Computed values

In the lab, unstrained Co (P63/mmc) shows a volume of 11.08 Å³/atom (diffraction). hcp Co (P63/mmc) (-1% uniaxial strain along [1-100]) was studied in DFT (r2SCAN), where its atomic volume equals 11 A^3/atom.
Within DFT (PBEsol), orthorhombic MgZnSiO<sub>4</sub> (Cmc2<sub>1</sub>) is found to have an atomic volume of 9 A^3/atom.
trigonal In<sub>2</sub>ZrH<sub>6</sub> (P-3m1) was studied in rVV10 (remark: doubtful: it relaxed to a cell whose proportions differ from the given one's by over 8%), where its atomic volume equals 12 A^3/atom.
RuCu8 (I4/mmm) (at 12 GPa) was studied in N12, where its atomic volume equals 11 A^3/atom.
tetragonal MgZrRh (P4/nmm) was studied in r2SCAN+SOC, where its atomic volume equals 18 A^3/atom.
Within DFT (r2SCAN), tetragonal ordered Al<sub>0.5</sub>In<sub>0.5</sub>N (P-4m2) is found to have an atomic volume of 13 A^3/atom.
Experiment gives unstrained Zr2N2S (P-3m1) a volume of 14.43 Å³/atom (diffraction). Zr2N2S (P-3m1) (-2.4% uniaxial strain along [0001]) was studied in MACE-MPA-0+D3(BJ) (machine-learned potential), where its atomic volume equals 14 A^3/atom.
Within DFT (PBEsol), MgCdPt2In2 (P-4m2) (+2% biaxial strain in the (001) plane) is found to have an atomic volume of 21 A^3/atom.
cubic ordered Mg<sub>0.25</sub>Zn<sub>0.75</sub>Te (P-43m) ((110) in-plane biaxial strain of +3%) was studied in DFT (LDA), where its atomic volume equals 30 A^3/atom.
monoclinic Ag<sub>2</sub>AcLaSe<sub>4</sub> (P2/m) was studied in DFT (r2SCAN), where its atomic volume equals 27 A^3/atom.
Pt2Ni2GeSi (P4mm) was studied in PET-OMat-S (machine-learned potential), where its atomic volume equals 13 A^3/atom.
tetragonal TiGeO<sub>4</sub> (I-4m2) ((001) in-plane biaxial strain of -1%) was studied in PET-OMAD-S (machine-learned potential), where its atomic volume equals 11 A^3/atom.
Cd3Zn2STe4 (Cm) was studied in Stillinger-Weber (force field), where its atomic volume equals 30 A^3/atom.
cubic Cu<sub>2</sub>In (Fd-3m) was studied in DFT (LDA), where its atomic volume equals 14 A^3/atom.
tetragonal MgGa<sub>2</sub>SiAs<sub>4</sub> (I-42m) was studied in DFT (PBEsol), where its atomic volume equals 23 A^3/atom.
Within PET-OMAD-S+D3(BJ) (machine-learned potential), Si3GeC4 (P-43m) is found to have an atomic volume of 11 A^3/atom.